Simulation summary

HSE06+D3 run on wurtzite MgTe (P63mc) finished: V/N = 32.0 Å³ per atom; vs measured: volume 33.00 Å³/atom (diffraction)
r²SCAN+rVV10 run on ScZr3C3 (Cm) finished: V/N = 14.9 Å³ per atom
HSE06 run on MgPd2Zn2 (P-3m1) finished: V/N = 17.0 Å³ per atom
HSE06 run on LaVO4 (I41/a) finished: V/N = 13.4 Å³ per atom; vs measured: LaVO4 (P21/c): volume 13.90 Å³/atom (293 K, diffraction)
r²SCAN run on C7Ti3W4 (P63/mmc) finished: V/N = 10.1 Å³ per atom
HSEsol run on GeO6Ti2 (I41/amd) finished: V/N = 10.8 Å³ per atom
r²SCAN+rVV10 run on CsK3Si2As4 (Pmma) finished: V/N = 33.4 Å³ per atom
r²SCAN run on C2S2ScTlZr2 (R3m) finished: V/N = 17.3 Å³ per atom
r²SCAN run on O6P2Rh (C2/c) finished: V/N = 12.7 Å³ per atom
r²SCAN run on HfMnN5Sc2U (Cm) finished: V/N = 12.1 Å³ per atom
r²SCAN run on Ta9S (P4/nmm) finished: V/N = 17.9 Å³ per atom
HSE06+D3 run on ordered MoSe0.5S1.5 (P3m1) finished: V/N = 17.1 Å³ per atom